DFT results

## SrAg2Ge2 in I4/mmm, keeping the SrNi2Ge2 lattice
r2SCAN results
average nearest-neighbour interatomic distance: 2.560 Å
⟨dNN⟩ (Ag site, 4-fold coordination): 2.527 Å

## TiGeSi in C2/m
r2SCAN results
remark: doubtful
directionally averaged bare plasma frequency: 6.032 eV

## ordered Fe2Ga0.5Al0.5Sn in Pmmm
PBEsol results
electronic density of states near the Fermi level (within about 0.2 eV): 0.922 states/eV per atom
electron spin polarization in an energy window around EF: -33.27 %
G_Hill: 97.30 GPa
E_VRH: 247.8 GPa
largest atomic spin magnetic moment: 0.397 Bohr magnetons
Voigt-Reuss-Hill Poisson ratio ν_VRH: 0.273

## aluminum nitride in F-43m, +1.5% strain applied along the [111] axis
MEAM (force field) results
elastic strain energy: 1.893 meV/atom
longitudinal stress in uniaxial tension (+) or compression (−): 3.933 GPa

## Ir2PtCuAl2 in C2
r2SCAN results
electronic density of states near the Fermi level (within about 0.2 eV): 0.451 states/eV per atom
directionally averaged bare plasma frequency: 5.711 eV
bulk resistivity × MFP, directional mean: 9.992 10⁻¹⁶ Ω m²

## YScIn2N4 in C2/m, (001) in-plane biaxial strain of -2.4%
PBEsol results
elastic strain energy: 16.35 meV/atom
avg. in-plane stress (+ = tension): -9.124 GPa

## Te2As2S in R-3m
PET-MAD-S 1.6+D3(BJ) (machine-learned potential) results
elastic stiffness c44: 15.09 GPa
Voigt-Reuss-Hill Poisson ratio ν_VRH: 0.244

## stannite-type CZGSe, -2.4% strain applied along the [100] axis
LDA results
atomic volume: 20.8 Å3/atom
measured: unstrained Cu2ZnGeSe4 (I-42m): volume = 21.73 Å³/atom (diffraction)